trigonal Sn5C (P3m1) by HSE06 → atomic volume 28.5 Å³ per atom
RbLaTl2Br6 (R3) by r2SCAN → atomic volume 42.1 Å³ per atom
orthorhombic PdSn (Cmcm) by BEEF-vdW → atomic volume 20.1 Å³ per atom; vs lab value: PdSn (Pnma): volume 18.74 Å³/atom (diffraction)
cubic LiRuIn2 (Fm-3m) by WC → atomic volume 16.7 Å³ per atom; vs lab value: volume 16.69 Å³/atom (diffraction)
tetragonal Ag4TeSe (P4mm) by LDA → atomic volume 22.8 Å³ per atom
tetragonal ZrWCoSi2 (I-4m2), -1.5% biaxial strain in the (110) plane by SevenNet-l3i5 (machine-learned potential) → atomic volume 15.3 Å³ per atom
monoclinic TlNbOBr4 (C2) by r2SCAN+rVV10 → atomic volume 27.0 Å³ per atom
cubic ErMnFe4 (F-43m) by PBEsol → atomic volume 13.1 Å³ per atom